CuRuTa2 (No. 139); r2SCAN; direction-averaged resistivity scaling figure of merit (ρ0λ): 8.444 10⁻¹⁶ Ω m²; ρ0λ within the basal plane: 8.411 10⁻¹⁶ Ω m²; ρλ along the c-axis: 8.512 10⁻¹⁶ Ω m²; Hill-averaged Poisson ratio: 0.383
ordered Ta0.5Nb0.5C (No. 164); PBEsol; direction-averaged resistivity scaling figure of merit (ρ0λ): 10.94 10⁻¹⁶ Ω m²; ρ0λ within the basal plane: 13.21 10⁻¹⁶ Ω m²; ρλ along the c-axis: 8.137 10⁻¹⁶ Ω m²; Hill-averaged Poisson ratio: 0.265; aggregate compressional wave velocity VP: 7.020 km/s; isotropic aggregate VS: 3.972 km/s
NbTiN2 (No. 187); r2SCAN; direction-averaged resistivity scaling figure of merit (ρ0λ): 12.87 10⁻¹⁶ Ω m²; ρ0λ within the basal plane: 10.41 10⁻¹⁶ Ω m²; ρλ along the c-axis: 24.38 10⁻¹⁶ Ω m²; Hill-averaged Poisson ratio: 0.247; aggregate compressional wave velocity VP: 8.924 km/s; isotropic aggregate VS: 5.175 km/s
PtAgCu2 (I-4m2); r2SCAN; direction-averaged resistivity scaling figure of merit (ρ0λ): 9.441 10⁻¹⁶ Ω m²; ρ0λ within the basal plane: 9.466 10⁻¹⁶ Ω m²; ρλ along the c-axis: 9.393 10⁻¹⁶ Ω m²; Hill-averaged Poisson ratio: 0.409
AlRhTaTi (No. 99); PBEsol; direction-averaged resistivity scaling figure of merit (ρ0λ): 14.74 10⁻¹⁶ Ω m²; ρ0λ within the basal plane: 12.37 10⁻¹⁶ Ω m²; Hill-averaged Poisson ratio: 0.281; aggregate compressional wave velocity VP: 5.441 km/s; isotropic aggregate VS: 3.002 km/s; Debye temperature ΘD from the average sound velocity: 399.2 K
Mo2Ta (No. 164); PBEsol; direction-averaged resistivity scaling figure of merit (ρ0λ): 7.426 10⁻¹⁶ Ω m²; ρ0λ within the basal plane: 7.719 10⁻¹⁶ Ω m²; ρλ along the c-axis: 6.901 10⁻¹⁶ Ω m²; Hill-averaged Poisson ratio: 0.318; aggregate compressional wave velocity VP: 5.562 km/s; isotropic aggregate VS: 2.873 km/s
TaGeC2 (No. 160); PBEsol; direction-averaged resistivity scaling figure of merit (ρ0λ): 15.81 10⁻¹⁶ Ω m²; ρ0λ within the basal plane: 18.77 10⁻¹⁶ Ω m²; ρλ along the c-axis: 12.02 10⁻¹⁶ Ω m²; Hill-averaged Poisson ratio: 0.297; aggregate compressional wave velocity VP: 5.781 km/s; isotropic aggregate VS: 3.104 km/s
AlRu2Mo (No. 123); PBEsol; direction-averaged resistivity scaling figure of merit (ρ0λ): 10.27 10⁻¹⁶ Ω m²; ρ0λ within the basal plane: 11.82 10⁻¹⁶ Ω m²; ρλ along the c-axis: 8.131 10⁻¹⁶ Ω m²; Hill-averaged Poisson ratio: 0.326; aggregate compressional wave velocity VP: 6.447 km/s; isotropic aggregate VS: 3.274 km/s
Cu2RhIr (No. 156); r2SCAN; direction-averaged resistivity scaling figure of merit (ρ0λ): 7.423 10⁻¹⁶ Ω m²; ρ0λ within the basal plane: 6.861 10⁻¹⁶ Ω m²; ρλ along the c-axis: 8.878 10⁻¹⁶ Ω m²; Hill-averaged Poisson ratio: 0.310; aggregate compressional wave velocity VP: 5.190 km/s; isotropic aggregate VS: 2.721 km/s
HfTiC (R3m); PBEsol; direction-averaged resistivity scaling figure of merit (ρ0λ): 13.25 10⁻¹⁶ Ω m²; ρ0λ within the basal plane: 11.62 10⁻¹⁶ Ω m²; ρλ along the c-axis: 18.42 10⁻¹⁶ Ω m²; Hill-averaged Poisson ratio: 0.259; aggregate compressional wave velocity VP: 5.240 km/s; isotropic aggregate VS: 2.989 km/s
Ir2RhPt (I4/mmm); PBEsol; direction-averaged resistivity scaling figure of merit (ρ0λ): 4.018 10⁻¹⁶ Ω m²; ρ0λ within the basal plane: 3.952 10⁻¹⁶ Ω m²; ρλ along the c-axis: 4.155 10⁻¹⁶ Ω m²; Hill-averaged Poisson ratio: 0.275; aggregate compressional wave velocity VP: 5.377 km/s; isotropic aggregate VS: 2.996 km/s
TiNbCN (No. 156); PBEsol; direction-averaged resistivity scaling figure of merit (ρ0λ): 12.04 10⁻¹⁶ Ω m²; ρ0λ within the basal plane: 12.88 10⁻¹⁶ Ω m²; ρλ along the c-axis: 10.66 10⁻¹⁶ Ω m²; Hill-averaged Poisson ratio: 0.251; aggregate compressional wave velocity VP: 8.792 km/s; isotropic aggregate VS: 5.067 km/s [experiment: TiNbCN (alloy, Fm-3m): Poisson's ratio 0.22 (sound velocity)]
VNbCS (R3m); r2SCAN; direction-averaged resistivity scaling figure of merit (ρ0λ): 11.49 10⁻¹⁶ Ω m²; ρ0λ within the basal plane: 8.939 10⁻¹⁶ Ω m²; ρλ along the c-axis: 26.84 10⁻¹⁶ Ω m²; Hill-averaged Poisson ratio: 0.276; aggregate compressional wave velocity VP: 6.854 km/s; isotropic aggregate VS: 3.816 km/s
TaZrN2 (No. 187); r2SCAN; direction-averaged resistivity scaling figure of merit (ρ0λ): 13.05 10⁻¹⁶ Ω m²; ρ0λ within the basal plane: 19.68 10⁻¹⁶ Ω m²; ρλ along the c-axis: 7.799 10⁻¹⁶ Ω m²; Hill-averaged Poisson ratio: 0.259; aggregate compressional wave velocity VP: 6.952 km/s; isotropic aggregate VS: 3.966 km/s
ordered MoAs0.5P0.5 (No. 187); r2SCAN; direction-averaged resistivity scaling figure of merit (ρ0λ): 11.62 10⁻¹⁶ Ω m²; ρ0λ within the basal plane: 13.28 10⁻¹⁶ Ω m²; ρλ along the c-axis: 9.292 10⁻¹⁶ Ω m²; Hill-averaged Poisson ratio: 0.245; aggregate compressional wave velocity VP: 6.894 km/s; isotropic aggregate VS: 4.005 km/s
Na (P63/mmc); r2SCAN; direction-averaged resistivity scaling figure of merit (ρ0λ): 14.31 10⁻¹⁶ Ω m²; ρ0λ within the basal plane: 14.27 10⁻¹⁶ Ω m²; ρλ along the c-axis: 14.39 10⁻¹⁶ Ω m²; Hill-averaged Poisson ratio: 0.330; aggregate compressional wave velocity VP: 3.377 km/s; isotropic aggregate VS: 1.701 km/s [experiment: Na (Im-3m): Poisson's ratio 0.361 (Voigt-Reuss-Hill average of measured elastic constants), transverse speed of sound 1620 m/s (at 12 MHz); Na (bcc, Im-3m): longitudinal speed of sound 3200 m/s, or 3.2 km/s]
Ti2CuRu (No. 123); PBEsol; direction-averaged resistivity scaling figure of merit (ρ0λ): 8.909 10⁻¹⁶ Ω m²; ρ0λ within the basal plane: 9.510 10⁻¹⁶ Ω m²; ρλ along the c-axis: 7.908 10⁻¹⁶ Ω m²; Hill-averaged Poisson ratio: 0.335; aggregate compressional wave velocity VP: 5.958 km/s; isotropic aggregate VS: 2.967 km/s
AlCuPt (No. 156); r2SCAN; direction-averaged resistivity scaling figure of merit (ρ0λ): 8.145 10⁻¹⁶ Ω m²; ρ0λ within the basal plane: 8.342 10⁻¹⁶ Ω m²; ρλ along the c-axis: 7.779 10⁻¹⁶ Ω m²; Hill-averaged Poisson ratio: 0.346; aggregate compressional wave velocity VP: 4.620 km/s; isotropic aggregate VS: 2.242 km/s
Hf2CO (No. 166); PBEsol; direction-averaged resistivity scaling figure of merit (ρ0λ): 12.21 10⁻¹⁶ Ω m²; ρ0λ within the basal plane: 9.482 10⁻¹⁶ Ω m²; ρλ along the c-axis: 28.70 10⁻¹⁶ Ω m²; Hill-averaged Poisson ratio: 0.269; aggregate compressional wave velocity VP: 5.398 km/s; isotropic aggregate VS: 3.032 km/s
AuLi3 (No. 225); PBEsol (remark: doubtful: the result may have an error that comes from the set-up or the analysis); direction-averaged resistivity scaling figure of merit (ρ0λ): 12.54 10⁻¹⁶ Ω m²
α-NiS (No. 194); PBEsol; direction-averaged resistivity scaling figure of merit (ρ0λ): 10.56 10⁻¹⁶ Ω m²; ρ0λ within the basal plane: 14.19 10⁻¹⁶ Ω m²; ρλ along the c-axis: 6.989 10⁻¹⁶ Ω m²; Hill-averaged Poisson ratio: 0.433; aggregate compressional wave velocity VP: 5.670 km/s; isotropic aggregate VS: 1.946 km/s
AgRu3 (I4/mmm); PBEsol; direction-averaged resistivity scaling figure of merit (ρ0λ): 5.768 10⁻¹⁶ Ω m²; ρ0λ within the basal plane: 4.558 10⁻¹⁶ Ω m²; ρλ along the c-axis: 12.29 10⁻¹⁶ Ω m²; Hill-averaged Poisson ratio: 0.293; aggregate compressional wave velocity VP: 6.082 km/s; isotropic aggregate VS: 3.293 km/s
NiCuRu2 (No. 156); PBEsol; direction-averaged resistivity scaling figure of merit (ρ0λ): 6.942 10⁻¹⁶ Ω m²; ρ0λ within the basal plane: 6.409 10⁻¹⁶ Ω m²; ρλ along the c-axis: 8.328 10⁻¹⁶ Ω m²; Hill-averaged Poisson ratio: 0.316; aggregate compressional wave velocity VP: 5.971 km/s; isotropic aggregate VS: 3.095 km/s
MoHfN (No. 156); r2SCAN; direction-averaged resistivity scaling figure of merit (ρ0λ): 14.16 10⁻¹⁶ Ω m²; ρ0λ within the basal plane: 14.12 10⁻¹⁶ Ω m²; ρλ along the c-axis: 14.24 10⁻¹⁶ Ω m²; Hill-averaged Poisson ratio: 0.272; aggregate compressional wave velocity VP: 5.906 km/s; isotropic aggregate VS: 3.306 km/s
NbTaSi (No. 156); r2SCAN; direction-averaged resistivity scaling figure of merit (ρ0λ): 14.31 10⁻¹⁶ Ω m²; ρ0λ within the basal plane: 12.71 10⁻¹⁶ Ω m²; ρλ along the c-axis: 19.10 10⁻¹⁶ Ω m²; Hill-averaged Poisson ratio: 0.386; aggregate compressional wave velocity VP: 4.813 km/s; isotropic aggregate VS: 2.073 km/s
Al2NbTi (No. 139); PBEsol; direction-averaged resistivity scaling figure of merit (ρ0λ): 10.15 10⁻¹⁶ Ω m²; ρ0λ within the basal plane: 10.96 10⁻¹⁶ Ω m²; ρλ along the c-axis: 8.858 10⁻¹⁶ Ω m²; Hill-averaged Poisson ratio: 0.303
TiHfCAs (P4/mmm); PBEsol; direction-averaged resistivity scaling figure of merit (ρ0λ): 12.14 10⁻¹⁶ Ω m²; ρ0λ within the basal plane: 13.60 10⁻¹⁶ Ω m²; ρλ along the c-axis: 10.00 10⁻¹⁶ Ω m²; Hill-averaged Poisson ratio: 0.238; aggregate compressional wave velocity VP: 5.926 km/s; isotropic aggregate VS: 3.475 km/s
NiAs-type NiTe; r2SCAN; direction-averaged resistivity scaling figure of merit (ρ0λ): 8.444 10⁻¹⁶ Ω m²; ρ0λ within the basal plane: 10.19 10⁻¹⁶ Ω m²; ρλ along the c-axis: 6.288 10⁻¹⁶ Ω m²; Hill-averaged Poisson ratio: 0.354; aggregate compressional wave velocity VP: 4.239 km/s; isotropic aggregate VS: 2.014 km/s
Al3Ag (P4/mmm); r2SCAN; direction-averaged resistivity scaling figure of merit (ρ0λ): 7.669 10⁻¹⁶ Ω m²; ρ0λ within the basal plane: 6.674 10⁻¹⁶ Ω m²; ρλ along the c-axis: 10.92 10⁻¹⁶ Ω m²; Hill-averaged Poisson ratio: 0.291; aggregate compressional wave velocity VP: 5.779 km/s; isotropic aggregate VS: 3.137 km/s
Mo2CSi (P-6m2); r2SCAN; direction-averaged resistivity scaling figure of merit (ρ0λ): 15.20 10⁻¹⁶ Ω m²; ρ0λ within the basal plane: 19.35 10⁻¹⁶ Ω m²; ρλ along the c-axis: 10.64 10⁻¹⁶ Ω m²; Hill-averaged Poisson ratio: 0.255; aggregate compressional wave velocity VP: 7.883 km/s; isotropic aggregate VS: 4.524 km/s
W2VTa (No. 123); r2SCAN; direction-averaged resistivity scaling figure of merit (ρ0λ): 6.024 10⁻¹⁶ Ω m²; ρ0λ within the basal plane: 6.059 10⁻¹⁶ Ω m²; ρλ along the c-axis: 5.956 10⁻¹⁶ Ω m²; Hill-averaged Poisson ratio: 0.377; aggregate compressional wave velocity VP: 4.670 km/s; isotropic aggregate VS: 2.075 km/s
CuIr (No. 187); r2SCAN; direction-averaged resistivity scaling figure of merit (ρ0λ): 6.537 10⁻¹⁶ Ω m²; ρ0λ within the basal plane: 5.884 10⁻¹⁶ Ω m²; ρλ along the c-axis: 8.404 10⁻¹⁶ Ω m²; Hill-averaged Poisson ratio: 0.338; aggregate compressional wave velocity VP: 4.876 km/s; isotropic aggregate VS: 2.411 km/s